Computed values

InGa2AlO6 [Cm] by DFT-PBE → E_form -2.0 eV/atom
Sn2PbSiO8 [P2] by DFT-PBEsol → E_form -1.7 eV/atom
HfWN2 [P-6m2] by PET-OMat-S (machine-learned potential) → E_form -0.9 eV/atom
In3AlAs4 [Pmm2] by SevenNet-l3i5 (machine-learned potential) → E_form -0.3 eV/atom
GeSnO4 [F-43m] by DFT-r2SCAN (remark: doubtful: it includes the strain energy of another functional's geometry) → E_form -1.5 eV/atom
Zn2TiGeO6 [R3] by MACE-MPA-0 (machine-learned potential) → E_form -2.1 eV/atom
Pb2ScNbO6 [P4/mmm] by DFT (LDA) (remark: doubtful: it includes the strain energy of another functional's geometry) → E_form -2.6 eV/atom
TiCrAlC [P6_3mc] by DFT (LDA) (remark: doubtful: it includes the strain energy of another functional's geometry) → E_form -0.5 eV/atom
Cs2AgFeCl6 [P4/mmm] by SevenNet-0 (machine-learned potential) → E_form -1.3 eV/atom
TaWSe4, two-dimensional (2D) nanosheet by DFT-PBEsol → E_form -0.6 eV/atom
In2GeSiO7 [Cm] by DFT (LDA) (remark: doubtful: it includes the strain energy of another functional's geometry) → E_form -2.2 eV/atom
Mo2Ru3 [R-3m] by PET-OMat-S (machine-learned potential) → E_form 0.1 eV/atom
beta-silicon nitride by DFT-PBEsol → E_form -1.4 eV/atom [lab value: formation enthalpy = -1.226 eV/atom (powder, 298.15 K, fluorine combustion calorimetry)]
WMnS2Se2 [P3m1] by rev-vdW-DF2 → E_form -0.6 eV/atom
SnO2 [P3121] by DFT-r2SCAN → E_form -1.4 eV/atom [lab value: SnO2 (tetragonal, P42/mnm): formation enthalpy = -577.63 kJ/mol (298 K)]
LaInSc2O6 [R3] by DFT-PBE (remark: doubtful: it includes the strain energy of another functional's geometry) → E_form -2.9 eV/atom
Ba2InSbS5 [Cmc2_1] by MACE-MPA-0 (machine-learned potential) → E_form -1.2 eV/atom
FeCo3 [P-6m2] by DFT-PBE → E_form 0.0 eV/atom
HgZn7S6Se2 [Cm] by DFT-PBE → E_form -0.7 eV/atom
ZrMoSi [P-62m] by TPSS (remark: doubtful: it includes the strain energy of another functional's geometry) → E_form -0.7 eV/atom
AgScO2 [P3m1] by MACE-MPA-0 (machine-learned potential) → E_form -2.1 eV/atom
LaFeO3 (lanthanum ferrite) [R-3c], spin-polarized, FM by DFT-PBEsol → E_form -2.5 eV/atom [lab value: LaFeO3 (Pnma): formation enthalpy = -1374 kJ/mol, or -2.848 eV/atom (298 K)]
LiAg7 [Fm-3m] by PBE+rVV10L → E_form -0.1 eV/atom
SnSrNb2O6 [P4/mmm] by MACE-MPA-0 (machine-learned potential) → E_form -2.5 eV/atom
Ge2ZrSiO6 [Amm2] by DFT-r2SCAN → E_form -2.3 eV/atom
Ag3Cu3Sn2 [Pmm2] by DFT-PBEsol → E_form 0.0 eV/atom
Zn3Sb2 [Pn-3m] by SevenNet-l3i5 (machine-learned potential) → E_form 0.1 eV/atom [lab value: Zn3Sb2 (phase not stated): formation enthalpy = -30.5 kJ/mol (298 K)]
Y2Ga2AlN5 [R-3m] by DFT-PBEsol → E_form -0.9 eV/atom
AsGa2AlN4 [P-42m] by SevenNet-l3i5 (machine-learned potential) → E_form -0.3 eV/atom
HfSn2GeO8 [P2/m] by DFT (LDA) (remark: doubtful: it includes the strain energy of another functional's geometry) → E_form -2.4 eV/atom
AuAlTe2 [P-3m1] by LAK → E_form 0.0 eV/atom
NbZrGe2Si8 [Amm2] by DFT-PBEsol → E_form -0.1 eV/atom